DFT results

B2 YMg (space group Pm-3m) was studied in PBEsol (remark: without LO-TO splitting), where its highest zone-center phonon equals 229 cm⁻¹.
Within PET-OMat-S (machine-learned potential), IrCu2 (space group I4/mmm) (remark: without LO-TO splitting) is found to have a highest zone-center phonon of 237 cm⁻¹.
VO (space group Pm$\bar{3}$m) (at the lattice parameters of NbO) was studied in PBEsol (remark: without LO-TO splitting), where its highest zone-center phonon equals 379 cm⁻¹.
When YAsO4 (I41/amd) is measured, the highest zone-centre phonon is 896 cm⁻¹ (Raman). zircon-type YAsO$_{4}$ (space group I4$_{1}$/amd) was studied in PBEsol (remark: without LO-TO splitting), where its highest zone-center phonon equals 863 cm⁻¹.
In the lab, HgS (F-43m) shows a highest zone-centre phonon of 177 cm⁻¹ (film, optical spectra). beta-HgS (space group F$\bar{4}$3m) (P = 2 GPa) was studied in PBEsol (remark: without LO-TO splitting), where its highest zone-center phonon equals 185 cm⁻¹.
When MgGeO3 (R-3) is measured, the highest zone-centre phonon is 722 cm⁻¹ (powder, Raman and infrared spectroscopy). Within PBEsol, ilmenite-type MgGeO3 (space group R-3) (remark: without LO-TO splitting) is found to have a highest zone-center phonon of 686 cm⁻¹.
hcp Y (space group P63/mmc) was studied in PBE (remark: without LO-TO splitting), where its highest zone-center phonon equals 152 cm⁻¹.
AgSn (space group P-3m1) was studied in LDA (remark: without LO-TO splitting), where its highest zone-center phonon equals 159 cm⁻¹.
AlBP2 (space group P-4m2) (-0.75% biaxial strain in the (110) plane) was studied in PBEsol (remark: without LO-TO splitting), where its highest zone-center phonon equals 672 cm⁻¹.
2H-Ag (biaxial ε$_{∥}$ = +0.5%, (0001) plane) was studied in r2SCAN (remark: without LO-TO splitting), where its highest zone-center phonon equals 167 cm⁻¹.
Within PBEsol, D022-Ga$_{3}$Ti (remark: without LO-TO splitting) is found to have a highest zone-center phonon of 277 cm⁻¹.
YLaO$_{3}$ (space group P$\bar{6}$m2) was studied in PBEsol (remark: without LO-TO splitting), where its highest zone-center phonon equals 609 cm⁻¹.